Computed values

AgAl4GdGe2 [#166]
functional: r2SCAN
atomic volume: 20.0 Å^3/atom

WTa2S2Te4 [P3m1]
functional: rev-vdW-DF2
atomic volume: 24.0 Å^3/atom

AgAuCdSe4Si [#82]
functional: PBEsol
atomic volume: 24.9 Å^3/atom

BaGa5Ru2 [#71], under biaxial strain of +1% in the (001) plane
functional: r2SCAN
atomic volume: 21.3 Å^3/atom

InPaRu2 [#225], under biaxial strain of +1.6% in the (001) plane
functional: PET-MAD-S 1.6 (machine-learned potential)
atomic volume: 18.3 Å^3/atom

MAX-phase CGaTi2, under biaxial strain of -3% in the (11-20) plane
functional: SevenNet-0 (machine-learned potential)
atomic volume: 13.3 Å^3/atom

LaMnSiN [P4/nmm], -3.6% uniaxial strain along [001]
functional: BEEF-vdW
atomic volume: 15.6 Å^3/atom

Hg2MgS3 [#9]
functional: r2SCAN
atomic volume: 24.9 Å^3/atom

RuPtCoAl3 [P4mm]
functional: PET-OMat-S (machine-learned potential)
atomic volume: 13.3 Å^3/atom

Li2MnZrSe4 [P2/m], spins alternating (100) planes
functional: PBEsol
atomic volume: 19.5 Å^3/atom

ordered CdTe0.75Se0.25 [#215], under biaxial strain of +1.6% in the (001) plane
functional: bond-order (force field)
atomic volume: 32.8 Å^3/atom

ordered Hg0.75Mg0.25S0.25Te0.75 [#160]
functional: r2SCAN
atomic volume: 32.7 Å^3/atom

CdRb2Sb2Sr [#115]
functional: vdW-DF3-opt2
atomic volume: 38.0 Å^3/atom

Mo3NbSe6Te2 [#156], under biaxial strain of +1.6% in the (0001) plane
functional: r2SCAN+D3(BJ)
atomic volume: 22.5 Å^3/atom

Al5Ni6Sn [#65]
functional: HSE06
atomic volume: 12.4 Å^3/atom

O12WY6 [#148], under an applied pressure of 12 GPa
functional: PBEsol
atomic volume: 12.4 Å^3/atom
measured: O12WY6 (R-3) at ambient pressure: volume 13.45 Å³/atom (diffraction)

Al2Co3Zr [#123]
functional: r2SCAN
atomic volume: 12.8 Å^3/atom

Bi2ITe [#166], under biaxial strain of -0.8% in the (0001) plane
functional: LDA
atomic volume: 35.5 Å^3/atom

SSe7Sn3Ta [#156], under biaxial strain of -1% in the (0001) plane
functional: rVV10
atomic volume: 25.3 Å^3/atom

Sc3Y2Ga2N7 [R3m]
functional: PBEsol
atomic volume: 11.5 Å^3/atom

Li2MoO4 [Fd-3m]
functional: PBEsol
atomic volume: 10.5 Å^3/atom
measured: Li2MoO4 (R-3): volume 13.49 Å³/atom (150 K, diffraction)

ordered Sn0.75Ge0.25O2 [#21]
functional: rigid-ion Morse (force field)
atomic volume: 12.4 Å^3/atom

A15 IrNb3, uniaxial [111] strain of -1%
functional: r2SCAN
atomic volume: 17.0 Å^3/atom
measured: unstrained IrNb3 (Pm-3n): volume 16.92 Å³/atom (diffraction)

VNi7 [Fm-3m], +2% biaxial strain in the (001) plane
functional: LDA
remark: doubtful
atomic volume: 10.4 Å^3/atom

ordered Ga0.5Al0.5Sb0.5As0.5 [#25]
functional: r2SCAN
atomic volume: 25.9 Å^3/atom

Fe6C3N2 [R-3m], at 2 GPa
functional: PET-OMat-S (machine-learned potential)
atomic volume: 9.3 Å^3/atom

Au4Ca2GaGe3 [#115], uniaxial [001] strain of +1%
functional: PET-OMat-S (machine-learned potential)
atomic volume: 21.1 Å^3/atom

GeSiO4 [C2]
functional: rigid-ion Morse (force field)
atomic volume: 17.6 Å^3/atom

Se4VZn2 [#82], under biaxial strain of -1.2% in the (001) plane
functional: PET-OMat-S (machine-learned potential)
atomic volume: 24.6 Å^3/atom

PrRhSi [#129]
functional: r2SCAN
remark: doubtful: the cell isn't fully relaxed
atomic volume: 19.7 Å^3/atom

HfSb [#194]
functional: r2SCAN
atomic volume: 24.2 Å^3/atom

O7TaY3 [#63]
functional: MACE-MPA-0 (machine-learned potential)
atomic volume: 13.6 Å^3/atom
measured: O7TaY3 (C2221): volume 13.17 Å³/atom (diffraction)